DFT results

Task: estimate the HISS result for AgHF2 (space group P63/mmc, no. 194) (+2.4% biaxial strain in the (0001) plane, other dimensions held).
Answer: theoretical VBM–CBM gap 4.75 eV

Task: estimate the DFT-PBEsol result for PbGeAs2 (space group P-4m2).
Answer: lowest q = 0 optical phonon frequency ν_opt (minus sign if imaginary) 32.85 cm⁻¹

Q: What does r²SCAN+D3(BJ)-ATM give for C10H8I2N2Pt (space group C2/c, no. 15) (remark: doubtful)?
A: The average electron effective mass is 2.81 m₀.

Q: What does PET-OMat-S (machine-learned potential) give for Sr2TiRuO6 (space group P4/mmm, no. 123) (P4/mmm order with 33% unlike pairs)?
A: The relative energy vs. Fm-3m ordering is 23.73 meV per atom.

Task: estimate the MACE-MPA-0+D3(BJ) (machine-learned potential) result for UO2Br (space group Cmcm, no. 63) (+2.4% uniaxial strain along [100], other dimensions held).
Answer: ΔE vs. the undeformed cell 11.92 meV per atom and uniaxial normal stress (compression negative) 7.492 GPa

Task: estimate the DFT (r2SCAN) result for Ca3WO6 (space group Fm-3m, no. 225) (at 3 GPa).
Answer: a-axis length 8.140 Å, mass per unit volume 4.927 g/cc, mean nearest-neighbour distance 2.124 Å and d_avg (Ca site to first-shell neighbours) 2.739 Å

Task: estimate the DFT (r2SCAN) result for CsMnBr3 (space group P63/mmc) (remark: not the ground state; doubtful).
Answer: direction-averaged hole mass mh (harmonic mean) 1.222 m₀

Q: What does MEAM (force field) give for MnFe14Co (space group Cmmm)?
A: The atomic volume is 11.7 Å^3/atom.

Task: estimate the DFT (r2SCAN) result for Hf2Si (space group Pnma, no. 62).
Answer: mass per unit volume 11.23 g/cc, mean nearest-neighbour distance 2.706 Å, a-axis length 7.050 Å, length of lattice vector b 3.829 Å, c-axis lattice parameter 8.434 Å and shortest interatomic distance involving Hf 2.662 Å
When Hf2Si (tetragonal, I4/mcm) is measured, the density is 11.7 g/cm³ (calculated from lattice constants).

Q: What does DFT (r2SCAN) give for C2H4N2O2 (space group P21/c) (remark: doubtful: it includes the strain energy of another functional's geometry)?
A: The enthalpy of formation is -0.46 eV per atom.
In experiments on C2H4N2O2 (P21/c), the formation enthalpy is -331 kJ/mol (from enthalpy of combustion).

Task: estimate the PBEsol+DMFT result for CuAu-I-type PtMn (+3% biaxial strain in the (100) plane).
Answer: largest long-lived d-shell local moment in the paramagnetic state 3.851 μ_B and largest instantaneous d-shell moment m_inst 3.968 μ_B

Q: What does r²SCAN+rVV10 give for CSe2 (space group Pa-3)?
A: The mass per unit volume is 3.205 g/cc, the mean nearest-neighbour distance is 1.692 Å, the a-axis length is 7.062 Å and the shortest interatomic distance involving C is 1.692 Å.

Task: estimate the DFT-PBEsol result for TaWRuNi5 (space group Amm2, no. 38) (remark: without LO-TO splitting).
Answer: highest-frequency Γ mode without LO–TO splitting 292 cm⁻¹

Q: What does SCAN give for NiAl3 (space group Pmmm, no. 47) (+1.6% biaxial strain in the (001) plane)?
A: The electronic density of states near the Fermi level (within about 0.2 eV) is 0.371 states/eV per atom, the Fermi-surface average of vF is 7.956 10⁵ m/s and the average in-plane stress (tensile positive) is 0.961 GPa.

Task: estimate the DFT (r2SCAN) result for WFeRu6 (space group P4/mmm) (remark: not the ground state).
Answer: bulk elastic modulus 301 GPa

Task: estimate the DFT-PBEsol result for Co7Sn (space group Fm-3m, no. 225).
Answer: a-axis length 7.154 Å, mass per unit volume 9.636 g/cc, mean nearest-neighbour distance 2.529 Å, shortest Co–neighbor distance in the first coordination shell 2.529 Å and longest center-to-vertex distance in the Co coordination polyhedron 2.529 Å